Computed values

formula	symmetry	case	method	result	experiment
monoclinic Nb5VN3 (niobium vanadium nitride)	Cm, monoclinic	(001) plane strained biaxially by +1.5%	LDA	density of electronic states g(E) within roughly 0.2 eV on either side of the Fermi level 0.479 states/eV per atom	-
tetragonal Mg1 Se2 Te3 Zn4	I-4m2, tetragonal	-	PET-MAD-S 1.6 (machine-learned potential)	bulk modulus K 49 GPa	-
orthorhombic PtPdSi2 (platinum palladium silicide)	Pmc21, orthorhombic	(001) plane strained biaxially by +3%	PBEsol	calculated E_gap 0.00 eV	-
CdZn5Se6	P3m1	on the lattice of CdZn5S6	PBEsol0	calculated direct band gap 3.273 eV	unstrained CdZn5Se6 (alloy, F-43m): band gap 2.43 eV (295 K, free-exciton photoluminescence)